formula; symmetry; system; experiment; method; remark; result
Sc₂Ni₂Ge; No. 71; +3% equibiaxial strain in (010), other strain components zero; -; GGA-PBEsol; -; min. optical phonon freq. at Γ (imag. as negative) 107.9 cm-1
ordered Ca₃Si₀.₅Ge₀.₅O; No. 44; -; Ca3Si0.5Ge0.5O (alloy, Pnma): band gap 0.84 eV (diffuse reflectance); HSE06; -; calculated bandgap energy 0.60 eV
HfTaMoRu; P4mm; -; -; PBEsol+SOC; doubtful: it includes the strain energy of another functional's geometry; enthalpy of formation -0.36 eV per atom
ordered AlP₀.₅As₀.₃₇₅Sb₀.₁₂₅; No. 156; -1.5% [112̄0] uniaxial strain; -; SevenNet-0 (machine-learned potential); -; volume per atom 22.6 Å^3/atom
MnOsAl; No. 129; +2% [100] uniaxial strain; -; r²SCAN; -; "DOS near EF (about ±0.2 eV) 0.818 states/eV per atom; elastic strain energy 4.103 meV/atom; uniaxial stress (tension positive) 5.188 GPa"
Zn2SnPbSb4; I-4; at 3 GPa; -; r²SCAN; without LO-TO splitting; highest Γ-point phonon frequency 221 cm-1
NbVN; P4/nmm; -; -; r2SCAN+SOC; -; volume per atom 11.6 Å^3/atom
stannite Ag2CdGeSe4; I-42m; -; -; LDA; -; enthalpy of formation -0.23 eV per atom
ordered Na₀.₅Li₁.₅BeTe₁.₅S₀.₅; No. 8; -; -; GGA-PBEsol; doubtful; me* 0.81 m0
V₃HfCN₃; No. 107; -; -; MACE-MPA-0 (machine-learned potential); -; "elastic modulus C44 80.79 GPa; ν (Hill average) 0.300; polycrystalline P-wave velocity 7.029 km/s; shear sound speed (polycrystalline) 3.758 km/s; Debye temperature (elastic) 586.4 K"
Tl2SnPbBr6; R3; -; -; SevenNet-l3i5 (machine-learned potential); -; volume per atom 39.9 Å^3/atom
Mg₂CdHgZn₂Te₆; No. 3; (001)-plane biaxial strain: +1.2%; -; HSE06; without LO-TO splitting; highest Γ-point phonon frequency 260 cm-1
PN (phosphorus mononitride); No. 12; -; -; rev-vdW-DF2; doubtful; cell length c 8.938 angstrom
Hf₂ZrMoC₄; No. 47; -; -; GGA-PBEsol; doubtful: the average over energy may be far from the value at the Fermi level itself, and can even change the other way; DOS near EF (about ±0.2 eV) 0.368 states/eV per atom
Hf₃NbPd₂; No. 99; -; -; r²SCAN; -; calculated bandgap energy 0.00 eV
Nb2CN; Imm2; -; -; r²SCAN; -; volume per atom 11.2 Å^3/atom